First-principles data

| Formula | Symmetry | System | Functional | Remark | Result | observed |
|---|---|---|---|---|---|---|
| SrO (strontia) | P4/mnc, no. 128 | - | HSE | - | computed Eg^dir 3.96 eV | SrO (Fm-3m): smallest direct gap 5.79 eV (at X, at an unstated temperature, by optical measurements, on a single crystal) |
| BeF2 (beryllium fluoride) | C2/m, no. 12 | (13-1)-oriented surface | r2SCAN+rVV10 | - | surface energy γ 0.42 J m⁻² | - |
| GaAl3Te5 | R32, no. 155 | - | HSE | - | computed Eg^dir 1.70 eV; computed band gap including spin-orbit coupling 1.59 eV | - |
| (10-13) Fe12CN2 surface | P312, no. 149 | - | r²SCAN | - | surface energy γ 2.07 J m⁻² | - |
| Co2Ni5 | C2/c | (201) surface | r²SCAN | on (201), nearest to Ni | final-state energy for H2O dissociation onto adjacent sites (r2SCAN) -1.06 eV | - |
| ordered Cs0.5Rb0.5CdBr0.5Cl2.5 | Pmc21, no. 26 | - | r2SCAN+rVV10 | - | cell volume per atom 28.7 Å³/atom | - |
| ScHfRe3Al | P-3m1 | - | r²SCAN | - | formation energy per atom -0.50 eV per atom | - |
| ZrOs2Si2 | Pbca | (010) surface | r²SCAN | on (010), next to Os and Zr | final-state energy for H2 dissociation onto adjacent sites (r2SCAN) -0.91 eV | - |